DFT results

Compound, Symmetry, Case, Theory, Calculated minimum vertical band gap [eV], measured
GeSn2N4(010) surface, "P2_1/m, No. 11", 6.6 Å slab, PBEsol, 0.435, -
Mg2ZnSi3N6(010) surface, "Cm, No. 8", 9.2 Å slab, r²SCAN, 1.784, -
ordered GeS0.5Te0.5(010) surface, "Cm, No. 8", 4.0 Å slab, HSE06, 1.867, -
PbS(10-10) surface, "P6_3mc, No. 186", 10.7 Å slab, HSE06, 1.356, "bulk PbS (rocksalt, Fm-3m): smallest direct gap 0.41 eV (300 K)"
ordered Cd0.5Hg0.5Te(100) surface, "Pmn2_1, No. 31", 6.9 Å slab, PBEsol+D3, 1.792, -
GaAl2Sb3(11-20) surface, "P3m1, No. 156", 4.4 Å slab, PBE0@PBE, 2.599, -
W2S3Se, Cm, -, LDA, 1.484, -
2H-SnS2, P-3m1, "sheet, 1 layer", HSE03, 2.494, "bulk SnS2 (CdI2 type (C6), P-3m1): smallest direct gap 2.88 eV (direct transition, optical absorption)"
InBPSb(11-20) surface, "P3m1, No. 156", 3.9 Å slab, HSE06@PBE, 1.510, -
Cu2InAlO4, P-3m1, "(10-10) surface, 5.3 Å film", r2SCAN+D3(BJ)-ATM, 1.532, -
SnPtSe4, "P2/m, No. 10", "two-dimensional (2D) nanosheet, number of layers: 1", r2SCAN+SOC, 1.436, -
Cs2SnCl6, "Fm-3m, No. 225", -, PBE, 2.580, band gap 3.9 eV (vacancy-ordered double perovskite)
cubic GaAs(110) surface, -, 10.0 Å slab, HSE06, 1.856, bulk GaAs (F-43m): band gap 1.42 eV (300 K)
α-quartz SiO2(0001) surface, -, 7.4 Å slab, HSE03, 4.882, "bulk SiO2 (P42/mnm): optical gap 8.75 eV (single crystal, 290 K, optical absorption threshold)"
In3PAsSb, Imm2, "(100) surface, 8.7 Å film", LDA, 0.527, -
ordered Si0.5Ge0.5(100) surface, "Pmma, No. 51", "slab thickness 5.9 Å, H-passivated", HSEsol, 2.158, -